{"compound": "post-perovskite calcium iridate", "method": "PBE", "average volume per atom [Å³ per atom]": 11.6, "experiment": "volume = 11.31 Å³/atom (293 K, diffraction)"}
{"compound": "In2AlP3", "space_group": "Imm2", "system": "(010) surface, 18.2 Å film", "method": "LAK", "E_vac − E_VBM [eV]": 5.70}
{"compound": "WRbKCl₆", "space_group": "No. 216", "method": "AM05", "DOS within ~0.4 eV of EF [states/eV per atom]": 0.801}
{"compound": "CuNi₂Co₂", "space_group": "No. 71", "method": "PBEsol", "DOS within ~0.2 eV of EF [states/eV per atom]": 1.179, "degree of spin polarisation around EF [%]": -71.82, "largest atomic spin magnetic moment [μ_B]": 1.616}
{"compound": "SnTaSe₄", "space_group": "No. 10", "system": "two-dimensional crystal, N = 2 layers", "method": "PBE+D3(BJ)", "average nearest-neighbour interatomic distance [Å]": 2.608, "distance between the outermost atomic planes [Å]": 9.109, "average spacing between adjacent layers [Å]": 5.947}
{"compound": "TiGeSi", "space_group": "C2/c", "system": "(100) surface, 4.2 Å film", "method": "r²SCAN", "work function φ [eV]": 4.69}
{"compound": "GeSiN₂O", "space_group": "No. 8", "method": "PBE", "calculated widest band gap in the vicinity of the Fermi level [eV]": 3.411, "calculated electronic gap between occupied and empty levels [eV]": 3.411}
{"compound": "Cu₃CdS₄", "space_group": "No. 156", "system": "neutral point defect V_S (site 4 of 4), periodic cell with 32 atoms", "method": "PBEsol", "mean outward displacement of first-shell atoms from the defect site [Å]": 0.579, "largest displacement magnitude among host-lattice atoms [Å]": 0.618}
{"compound": "TaNbAs2Sb2", "space_group": "Cm", "method": "PBEsol", "remark": "doubtful: the average over energy may be far from the value at the Fermi level itself, and can even change the other way", "DOS within ~0.4 eV of EF [states/eV per atom]": 0.195}
{"compound": "nickel monosilicide", "system": "(001) thin film, ca. 8 Å thick", "method": "PBEsol", "work function φ [eV]": 4.59}
{"compound": "(0001) δ-Al₃Pd₂ surface", "system": "5.2 Å thick", "method": "EAM (force field)", "γ_surf [J m⁻²]": 0.87}
{"compound": "(010) GaIn₂P₂As surface", "space_group": "No. 44", "system": "18.4 Å thick", "method": "HSE06@PBE", "calculated band gap Eg [eV]": 1.47}